Computed values

## Bi$_{2}$EuMg$_{2}$ [P$\bar{3}$m1]
r2SCAN+rVV10 results
mean phonon frequency (Eu): 75 cm-1
mean phonon frequency (Mg): 205 cm-1
mean phonon frequency (Bi): 75 cm-1

## MoO$_{4}$Sc [Pbcn]
r2SCAN+U results
mean phonon frequency (Sc): 250 cm-1
mean phonon frequency (Mo): 251 cm-1
mean phonon frequency (O): 433 cm-1

## BeCd$_{4}$S$_{5}$ [I$\bar{4}$]
DFT-r2SCAN results
mean phonon frequency (Cd): 100 cm-1
mean phonon frequency (Be): 449 cm-1
mean phonon frequency (S): 256 cm-1

## L21 InAu$_2$Er
DFT-r2SCAN results
mean phonon frequency (Er): 99 cm-1
mean phonon frequency (Au): 60 cm-1
mean phonon frequency (In): 101 cm-1

## PtRb$_{2}$Se$_{2}$ [Immm]
r2SCAN+rVV10 results
mean phonon frequency (Rb): 78 cm-1
mean phonon frequency (Pt): 113 cm-1
mean phonon frequency (Se): 150 cm-1

## AsRhS [Pca2$_{1}$]
DFT-r2SCAN results
mean phonon frequency (Rh): 204 cm-1
mean phonon frequency (As): 222 cm-1
mean phonon frequency (S): 322 cm-1

## GaNOSn [Pca2$_{1}$]
r2SCAN+rVV10 results
mean phonon frequency (Ga): 242 cm-1
mean phonon frequency (Sn): 138 cm-1
mean phonon frequency (O): 407 cm-1
mean phonon frequency (N): 582 cm-1

## K2SnAs2S6 [P-3]
r2SCAN+rVV10 results
mean phonon frequency (K): 108 cm-1
mean phonon frequency (Sn): 136 cm-1
mean phonon frequency (As): 173 cm-1
mean phonon frequency (S): 225 cm-1

## Ca$_{2}$MgN$_{4}$Np [I4/mmm]
DFT-r2SCAN results
mean phonon frequency (Ca): 262 cm-1
mean phonon frequency (Mg): 206 cm-1
mean phonon frequency (Np): 156 cm-1
mean phonon frequency (N): 425 cm-1

## FO$_{12}$P$_{3}$Sr$_{5}$ [P6$_{3}$/m]
DFT-r2SCAN results
mean phonon frequency (Sr): 139 cm-1
mean phonon frequency (P): 643 cm-1
mean phonon frequency (O): 483 cm-1
mean phonon frequency (F): 230 cm-1

## Sc2CF2 [P-3m1]
r2SCAN+rVV10 results
mean phonon frequency (Sc): 264 cm-1
mean phonon frequency (C): 542 cm-1
mean phonon frequency (F): 292 cm-1

## Ba3Sb2 [P-3m1]
r2SCAN+rVV10 results
mean phonon frequency (Ba): 71 cm-1
mean phonon frequency (Sb): 87 cm-1

## KBaPO4 [Pnma]
DFT-r2SCAN results
mean phonon frequency (K): 122 cm-1
mean phonon frequency (Ba): 106 cm-1
mean phonon frequency (P): 634 cm-1
mean phonon frequency (O): 460 cm-1

## AgHf$_{2}$ [I4/mmm]
DFT-r2SCAN results
mean phonon frequency (Hf): 121 cm-1
mean phonon frequency (Ag): 94 cm-1

## GaO$_{4}$PdZn [C2/m]
DFT-r2SCAN results
mean phonon frequency: 343 cm-1
Debye temperature of the mean phonon frequency: 658 K
widest phonon gap: 7 cm-1
zero point energy: 63.8 meV/atom
isochoric specific heat at 298 K: 0.446 J/(g K)

## AlP$_{3}$Si [Pnma]
DFT-r2SCAN results
mean phonon frequency (Al): 256 cm-1
mean phonon frequency (Si): 355 cm-1
mean phonon frequency (P): 310 cm-1

## Ba2TmRuO6 [Fm-3m]
DFT-r2SCAN results
mean phonon frequency (Ba): 101 cm-1
mean phonon frequency (Tm): 149 cm-1
mean phonon frequency (Ru): 272 cm-1
mean phonon frequency (O): 385 cm-1

## BiFO [Pnma]
r2SCAN+rVV10 results
mean phonon frequency (Bi): 108 cm-1
mean phonon frequency (O): 391 cm-1
mean phonon frequency (F): 195 cm-1

## Ca$_{3}$MnO$_{8}$Sr$_{4}$ [R$\bar{3}$m]
r2SCAN+U results
mean phonon frequency (Sr): 155 cm-1
mean phonon frequency (Ca): 228 cm-1
mean phonon frequency (Mn): 113 cm-1
mean phonon frequency (O): 320 cm-1

## AsNaZn [P4/nmm]
DFT-r2SCAN results
mean phonon frequency (Na): 148 cm-1
mean phonon frequency (Zn): 127 cm-1
mean phonon frequency (As): 144 cm-1

## η-AuSn$_{4}$ [Ccce]
DFT-r2SCAN results
mean phonon frequency (Au): 70 cm-1
mean phonon frequency (Sn): 86 cm-1

## AgBaBi [P6$_{3}$/mmc]
r2SCAN+rVV10 results
mean phonon frequency: 79 cm-1
Debye temperature of the mean phonon frequency: 151 K
widest phonon gap: 0 cm-1
zero point energy: 14.6 meV/atom
isochoric specific heat at 298 K: 0.162 J/(g K)
experiment: Debye temperature 173 K (single crystal, calorimetric, low-temperature Cp/T fit with T^3 and T^5 terms)

## Ag$_{2}$Cu$_{2}$O$_{6}$Te [C2/m]
DFT-r2SCAN results
mean phonon frequency (Ag): 94 cm-1
mean phonon frequency (Cu): 197 cm-1
mean phonon frequency (Te): 243 cm-1
mean phonon frequency (O): 446 cm-1

## La$_{2}$O$_{12}$W$_{3}$ [C2/c]
DFT-r2SCAN results
mean phonon frequency (La): 133 cm-1
mean phonon frequency (W): 194 cm-1
mean phonon frequency (O): 451 cm-1

## As$_{4}$Ba$_{3}$Ca$_{3}$P$_{2}$ [P$\bar{6}$2m]
r2SCAN+rVV10 results
mean phonon frequency (Ba): 97 cm-1
mean phonon frequency (Ca): 154 cm-1
mean phonon frequency (As): 131 cm-1
mean phonon frequency (P): 205 cm-1

## GaS [R3m]
r2SCAN+rVV10 results
mean phonon frequency (Ga): 177 cm-1
mean phonon frequency (S): 270 cm-1

## LiLaS2 [P21/c]
DFT-r2SCAN results
mean phonon frequency (Li): 322 cm-1
mean phonon frequency (La): 109 cm-1
mean phonon frequency (S): 210 cm-1

## BiLuO$_{3}$ [Pnma]
DFT-r2SCAN results
mean phonon frequency (Lu): 130 cm-1
mean phonon frequency (Bi): 107 cm-1
mean phonon frequency (O): 361 cm-1

## Al$_{2}$CNOSc [R$\bar{3}$m]
DFT-r2SCAN results
mean phonon frequency (Sc): 268 cm-1
mean phonon frequency (Al): 405 cm-1
mean phonon frequency (C): 599 cm-1
mean phonon frequency (O): 462 cm-1
mean phonon frequency (N): 589 cm-1

## ordered In$_{0.5}$Ga$_{0.5}$O [R$\bar{3}$m]
DFT-r2SCAN results
mean phonon frequency (In): 124 cm-1
mean phonon frequency (Ga): 232 cm-1
mean phonon frequency (O): 446 cm-1

## Al$_{2}$Br$_{7}$K [P2$_{1}$/c]
r2SCAN+rVV10 results
mean phonon frequency (K): 88 cm-1
mean phonon frequency (Al): 339 cm-1
mean phonon frequency (Br): 99 cm-1

## B$_{2}$MgO$_{4}$ [C2/c]
DFT-r2SCAN results
mean phonon frequency (Mg): 315 cm-1
mean phonon frequency (B): 846 cm-1
mean phonon frequency (O): 592 cm-1